Computed values

[PBE] tetragonal germanium monoarsenide (1 0 0) surface, 9.3 Å thick: calculated band gap = 0.00 eV; vs lab value: bulk GeAs (monoclinic layered, C2/m): band gap = 0.8 eV (single crystal, 77 K, scanning tunnelling spectroscopy)
[PBE] wurtzite indium mononitride (10-10) surface [P6₃mc], 12.3 Å thick: calculated band gap = 0.32 eV; vs lab value: bulk InN (P63mc): band gap = 0.7 eV (approximate)
[PBEsol] cubic In₄P₃Sb [P-43m]: calculated band gap = 0.00 eV
[PBEsol] tetragonal CoNiSi₄ (1 0 1) surface [P4/mmm], 6.2 Å thick: calculated band gap = 0.00 eV
[PBE] cubic Li₄Br₃Cl [Pm-3m]: calculated band gap = 5.18 eV
[PBE] MnPtSeS3, sheet: calculated band gap = 0.59 eV
[WC] quartz (silicon(IV) oxide) [P3₂21]: calculated band gap = 6.00 eV; vs lab value: band gap = 9.0 eV (quartz, approximate)
[PBEsol] monoclinic tantalum(V) oxide (0 0 1) surface [C2/m], 6.9 Å thick: calculated band gap = 2.43 eV; vs lab value: bulk Ta2O5 (phase not stated): band gap = 4.2 eV (300 K)
[HSE06] GeSb2Se4 [R3m] (remark: doubtful: the step to a band edge, which was taken from another method's bands, may not hold here): calculated band gap = 0.33 eV
[PBE] monoclinic GaAl₅P₂As₄ [Cm]: calculated band gap = 1.43 eV
[HSE06+D3(BJ)] monoclinic SnGeSiN₄ (0 1 0) surface [P2₁/m], 7.8 Å thick: calculated band gap = 1.19 eV
[HSE06@PBE] layered hexagonal AlN [P63/mmc]: calculated band gap = 4.47 eV; vs lab value: AlN (P63mc): band gap = 6.19 eV (7 K)
[rev-vdW-DF2] hexagonal manganese bismuthide (10-10) surface [P6₃/mmc], 14.9 Å thick: calculated band gap = 0.00 eV; vs lab value: bulk MnBi (low-temperature phase, NiAs type, P63/mmc): band gap = 0 eV (metallic, no gap)
[PBE+D3] orthorhombic InAlN₂ (0 1 0) surface [Pna2₁], 13.3 Å thick: calculated band gap = 1.39 eV; vs lab value: Al0.5In0.5N (alloy, wurtzite, P63mc): optical gap = 2.56 eV (film, sputtered on sapphire, degenerate n-type 10^20-10^21 cm-3, Burstein-Moss shifted)
[HSEsol] orthorhombic ZnTeO₄ (1 0 0) surface [Pnma], 14.6 Å thick: calculated band gap = 0.00 eV
[PBE+D2] NaCuCl2 [P3m1], (11-20) surface, 8.1 Å film: calculated band gap = 2.06 eV